First-principles data

1. CsCl-type RuAl, ε_[111] = -1.5%, uniaxial: DFT-r2SCAN a-axis length 2.975 Å, volumetric mass density 8.081 g cm⁻³, mean NN distance 2.544 Å, min. Al–1NN distance 2.544 Å, longest Al–X distance (X = first-shell neighbor) 2.587 Å, mean strain normal to the load axis 0.362 %; vs measured: unstrained RuAl (Pm-3m): a = 2.992 Å (quoted from Fleischer et al.); unstrained RuAl (CsCl type (B2), Pm-3m): density = 7.87 g/cm³ (theoretical density)
2. Cs2AgSbCl6 double perovskite (Fm-3m): DFT-PBEsol mean atomic volume 29.5 Å3/atom; vs measured: volume = 30.32 Å³/atom (213 K, diffraction)
3. La2ZnHgHf2As6 (Pm, #6): DFT-HSE06 (remark: doubtful: the cell and its end members may not have kept one structure) E_mix (ref. LaZnHfAs3 and LaHgHfAs3, both P21/m) -0.426 meV per atom
4. Ti3N4 (R-3m, #166): BEEF-vdW B_0 207 GPa; vs measured: Ti3N4 (I-43d): bulk modulus = 290 GPa (X-ray P-V equation of state in a diamond anvil cell)
5. AgGaZn5 (P4/mmm, #123): DFT (LDA) (remark: doubtful) N(E) within ~0.2 eV of E_F 0.303 states/eV per atom
6. SrLaAg2Ga2 (P-3m1, #164), ε_[11-20] = +2.4%, uniaxial: DFT-HSE06 N(E) within ~0.2 eV of E_F 0.644 states/eV per atom, stress along the uniaxial loading direction (positive for tension) 1.794 GPa
7. Ga2Sb (P63/mmc, #194): DFT-r2SCAN lowest ω_opt(Γ) (< 0 if imaginary) -52.51 cm^-1
8. Sr2BiNbO6 (C2/m, #12): DFT-PBEsol theoretical minimum vertical band gap 2.047 eV
9. β-AgMgSb: HISS N(E) within ~0.4 eV of E_F 0.227 states/eV per atom
10. NaCd2GaO4 (I-42m): DFT-PBEsol mean atomic volume 14.5 Å3/atom
11. MoPt2Ni (P4/mmm, #123): DFT-r2SCAN (remark: doubtful: differences from other cells or methods may come from unequal k-meshes, smearings or other settings) lowest ω_opt(Γ) (< 0 if imaginary) 93.12 cm^-1
12. Be2PN3 (Cmc21), +1.5% uniaxial strain along [001]: DFT-r2SCAN a-axis length 8.415 Å, b-axis lattice constant 4.865 Å, lattice constant c 4.633 Å, volumetric mass density 3.188 g cm⁻³, mean NN distance 1.661 Å, min. N–1NN distance 1.609 Å; vs measured: Be2PN3 (Cmc21): a = 8.461, b = 4.878, c = 4.569 Å (powder X-ray diffraction, on the paper's own axes)
13. Ga3Al2BAs6 (P3m1, #156), (0001) in-plane biaxial strain of +1.6%, no out-of-plane cell relaxation: GFN1-xTB (tight binding) lowest ω_opt(Γ) (< 0 if imaginary) 33.45 cm^-1
14. InGa2Al2As5 (Imm2, #44): DFT-r2SCAN B_0 71 GPa
15. 3R-MoSSe (R3m), -0.75% biaxial strain in the (0001) plane: evGW0@PBEsol theoretical minimum vertical band gap 2.104 eV
16. ScTa2Al4 (I4/mmm, #139): DFT-PBEsol N(E) within ~0.2 eV of E_F 0.413 states/eV per atom, G_H 86.09 GPa, modulus of elasticity (Hill average) 211.5 GPa, elastic constant C11 211.2 GPa, elastic constant C12 104.5 GPa, elastic constant C13 69.84 GPa